Computed values

PBEsol predicts that KAlO2 [Fd-3m] has a volume of 16.1 Å³ per atom. As measured, KAlO2 (Pbca) has a volume of 14.35 Å³/atom (300 K, diffraction).

PET-OMat-S (machine-learned potential) predicts that the Y-Hf-Co compound YHfCo₁₁ [Imm2, No. 44] has a volume of 12.7 Å³ per atom.

r2SCAN predicts that indium gallium aluminum nitride (InGa₆AlN₈) [Pm, No. 6] (-0.5% (010) biaxial strain) has a volume of 11.6 Å³ per atom.

revPBE gives 2H-copper(I) gallium oxide a volume of 11.7 Å³ per atom. Measurements on CuGaO2 (R-3m) find a volume of 11.32 Å³/atom (diffraction).

LDA predicts that Ge₂SiN₄ [P2₁/m, No. 11] (+0.75% (001) biaxial strain) has a volume of 11.4 Å³ per atom.

LDA gives dibasic lead sulfate (Pb₃SO₆) [P2₁/m, No. 11] a volume of 15.4 Å³ per atom. Experimentally, it has a volume of 16.23 Å³/atom (diffraction).

r2SCAN gives Co [Fm-3m] a volume of 10.9 Å³ per atom. As measured, it has a volume of 11.13 Å³/atom (diffraction).

PET-OMat-S (machine-learned potential) gives Al₂Ga₂Sb₃As [Pm, No. 6] a volume of 28.4 Å³ per atom.

r2SCAN gives ordered Mg₀.₂Zn₀.₈O [R-3m, No. 166] a volume of 9.7 Å³ per atom.

PBE gives V₂SiN₂S₂ [P-6m2, No. 187] (-1.6% (0001) biaxial strain) a volume of 11.4 Å³ per atom.

PBE gives tungsten rhenium oxide (WReO₆) [P4/mmm, No. 123] a volume of 13.9 Å³ per atom.

CHGNet 0.3.0 (machine-learned potential) predicts that MgCdSTe [R3m] (-0.5% biaxial strain in the (11-20) plane) has a volume of 29.1 Å³ per atom.